When LiLaAu4O8 (I-4, #82) is calculated with DFT-r2SCAN, the volume per atom is 13 Å^3/atom.
When CaMn2PtO6 (Cmmm, #65) is calculated with r2SCAN+U, the volume per atom is 11 Å^3/atom.
We ran DFT-r2SCAN on GdZnI5 (P4/n, #85) and found that its calculated density is 4.97 g/cm^3, its energy above the lowest-energy combination of other phases is 66 meV atom⁻¹ and its cohesive energy (E_coh) is 2.85 eV per atom.
We ran DFT-HSE06 on lutetium sulfide (R-3c, #167) and found that its calculated lowest direct bandgap is 3.85 eV.
When YB2C2 (P4/mbm, #127) is calculated with DFT-r2SCAN, the bulk modulus B is 185 GPa. Experiment gives YB2C2 (P4/mbm) a bulk modulus of 116 GPa (polycrystal).
We ran DFT-r2SCAN on LiEuZn3O5 (R3m, #160) (remark: the magnetic order is undecided) and found that its site magnetic moment (max.) is 5.92 μB, its magnetisation μ0M is 0.56 T and its energy by which FM order is favored over the best competing order is 0.0 meV per magnetic atom.
When YHf2NbO8 (Cm) is calculated with DFT-r2SCAN, the E_f is -3.6 eV per atom.
We ran r2SCAN+rVV10 on Fe2Al3S7 (P1, #1) and found that its E_f is -0.9 eV per atom.
We ran DFT-HSE06 on double perovskite Cs2BiCuCl6 (Fm-3m, #225) and found that its calculated energy band gap is 2.1 eV.
We ran r2SCAN+rVV10 on CaBr4 (R-3m, #166) and found that its calculated density is 3.24 g/cm^3, its energy above the lowest-energy combination of other phases is 68 meV atom⁻¹ and its cohesive energy (E_coh) is 2.94 eV per atom.
When CeOF2 (P212121, #19) is calculated with DFT-r2SCAN, the E_f is -3.9 eV per atom.
We ran HSEsol on CdSc2S4 thiospinel and found that its E_f is -1.8 eV per atom.
We ran DFT-HSE06 on sodium perrhenate (Cmcm, #63) and found that its calculated lowest direct bandgap is 5.94 eV.
When ZrCu2Zn3P4 (P2/m) is calculated with DFT-r2SCAN, the volume per atom is 17 Å^3/atom.
When U2O2Se (P-3m1, #164) is calculated with DFT-HSE06, the E_f is -3.0 eV per atom.
We ran DFT-PBE on PrIrSi (P213, #198) (remark: 4f moments left out) and found that its net spin moment is 0.0 Bohr magnetons per atom.
When mercury selenide (P4/nmm, #129) is calculated with DFT-PBE, the volume per atom is 29 Å^3/atom. When HgSe (F-43m) is measured, the volume is 28.07 Å³/atom (diffraction).
We ran DFT-r2SCAN on Mg3AsP (P3m1, #156) and found that its net spin moment is 0.0 Bohr magnetons per atom.
When chalcopyrite BeCN2 (I-42d) is calculated with DFT-r2SCAN, the E_f is -0.5 eV per atom.
We ran DFT-HSE06 on CsCl-type rubidium iodide (Pm-3m, #221) and found that its calculated lowest direct bandgap is 4.62 eV, its calculated density is 3.96 g/cm^3 and its energy above the lowest-energy combination of other phases is 47 meV atom⁻¹. In experiments on RbI (cubic, Fm-3m), the density is 3.55 g/cm³ (298 K). In experiments on RbI (rocksalt, Fm-3m), the band gap is 6.1 eV.
When MgTaRu2 (Fm-3m, #225) is calculated with DFT-PBE, the volume per atom is 15 Å^3/atom.
We ran r2SCAN+rVV10 on CsSnI2Br (Pnma, #62) and found that its E_f is -1.2 eV per atom.
We ran DFT-r2SCAN on SbAs3Se6 (P21, #4) and found that its volume per atom is 30 Å^3/atom.
When BaAl2Se2S2 (F222, #22) is calculated with DFT-HSE06, the net spin moment is 0.0 Bohr magnetons per atom.
When Na2In2GeS6 (Fdd2, #43) is calculated with r2SCAN+rVV10, the volume per atom is 25 Å^3/atom. In the lab, Na2In2GeS6 (Cc) shows a volume of 25.07 Å³/atom (293 K, diffraction).
We ran DD-r2SCANH on K2Be2O3 (P21/c, #14) and found that its lowest direct band-to-band transition energy minus band gap in DD-r2SCANH is 0.19 eV.
When LiSnTa2S4 (P-3m1, #164) is calculated with r2SCAN+rVV10, the volume per atom is 18 Å^3/atom.
We ran DFT-PBE on Ni6Fe3Se4S4 (R3m, #160) and found that its bulk modulus B is 113 GPa.
We ran DFT-r2SCAN on RbSrBr3 (R3c, #161) and found that its net spin moment is 0.0 Bohr magnetons per atom.
We ran PBEsol+DMFT at 600 K on Ca2MgMn2As2O2 (I4/mmm, #139) (double counting: following, kelvin: 600) and found that its magnetic-ion contribution to the states at the poorer edge of that gap is 26 %.
When ErCrO4 (I41/amd) is calculated with DFT-PBE, the calculated density is 5.96 g/cm^3, the energy above the lowest-energy combination of other phases is -42 meV atom⁻¹ and the density of states at the Fermi level is 0.72 per eV per atom.
We ran DFT-r2SCAN on PtPbBi (P213, #198) and found that its calculated density is 13.04 g/cm^3, its energy above the lowest-energy combination of other phases is 57 meV atom⁻¹, its cohesive energy (E_coh) is 3.79 eV per atom and its density of states at the Fermi level is 0.66 per eV per atom.